## Nb₅Ti₃ [Im-3m]
GGA-PBE results
V/N: 17.6 A^3/atom

## Zn₂Hg₄Pr [I4/mmm]
r²SCAN results
V/N: 21.7 A^3/atom

## NiFeLaAs₂ [I-4m2]
r²SCAN results
V/N: 18.2 A^3/atom

## VCrMnS₃ [Cc]
r²SCAN results
V/N: 16.3 A^3/atom

## CoO₂H [C2/m], NM calculation
r²SCAN+rVV10 results
V/N: 7.5 A^3/atom
measured: CoO2H (P63/mmc): volume 7.77 Å³/atom (diffraction)

## Ca2TiSiO6 [Fm-3m]
r²SCANh results
V/N: 10.1 A^3/atom
measured: volume 10.17 Å³/atom (diffraction)

## AgKC₂O₅ [P-1]
r²SCANh results
V/N: 13.0 A^3/atom

## Rb2CdO2 [Pbcn]
r²SCAN results
V/N: 21.2 A^3/atom